Calculations on CsAgPSe3 (space group P21/c) with r²SCAN with spin–orbit coupling yield a r2SCAN-calculated gap including spin-orbit effects of 1.82 eV. As measured, it has a band gap of 2.55 eV (powder, 295 K, diffuse reflectance).
With r²SCAN with spin–orbit coupling, we obtain for the titanium tantalum oxide TiTa3O6 (space group R-3) a r2SCAN-calculated gap including spin-orbit effects of 0.69 eV.
With r²SCAN with spin–orbit coupling, we obtain for the potassium tin chloride KSnCl3 (space group R3c) a r2SCAN-calculated gap including spin-orbit effects of 3.52 eV.
Calculations on Li5AtCl4 (space group P3m1) with r²SCAN with spin–orbit coupling yield a r2SCAN-calculated gap including spin-orbit effects of 1.88 eV.